First-principles data

Cs₄RhO₅ in I4 / r2SCAN / atomic volume: 23.0 Å3/atom
HfTaN₂ in Pbcm, B interstitial (Bᵢ) / r2SCAN / difference in total cell magnetic moment (with minus without one interstitial B atom): 0.00 μ_B
orthorhombic calcium tin oxide / r2SCAN / B0: 166 GPa [observed: bulk modulus = 162.6 GPa (single crystal, single-crystal X-ray diffraction under pressure)]
beta-bismuth tetratitanate, (110) facet / band alignment (HSE06, as a correction to r2SCAN+rVV10) / energy difference EC − E(H⁺/H₂) at pH 7 (HSE06, vacuum scale): 0.72 eV / OER driving force of photogenerated holes at pH 7 from HSE06: 1.63 eV / minimum HSE06 band-edge margin of the lowest-energy surface for straddling the water redox potentials at neutral pH: 0.72 eV
Li₂Ga in Cmcm / r2SCAN+rVV10 / mass density: 3.06 g cm⁻³ / energy relative to competing phases: -7 meV/atom / atomization energy per atom: 2.40 eV per atom / DOS at the Fermi level: 0.21 per eV per atom
orthorhombic-I zirconium dioxide, (101) facet / r2SCAN / surface energy γ: 1.54 J/m^2 [observed: ZrO2 (amorphous): mean surface energy = 0.7 J/m² (surface enthalpy, derived from calorimetric data)]
La5RuSn2 in Pbam / r2SCAN+rVV10 / atomic volume: 31.3 Å3/atom
PbLa₅Te₄ in I4/m / r2SCAN+rVV10 / mass density: 6.84 g cm⁻³ / energy relative to competing phases: -7 meV/atom / atomization energy per atom: 5.11 eV per atom / DOS at the Fermi level: 0.54 per eV per atom
Na₂AuSb in Cmcm / HSE06 / computed energy band gap: 0.67 eV
Ba₂Ga₆O₁₁ in Pnnm / r2SCAN / B0: 113 GPa
YAgTe2 in P-421m / G₀W₀@r2SCAN (with r2SCAN's spin-orbit coupling added) / computed Eg^dir (G0W0+SOC): 1.69 eV / computed Eg,dir − Eg (G0W0+SOC): 0.04 eV
Mn₃Co₄Al in Im3̄m / r2SCAN / atomic volume: 11.4 Å3/atom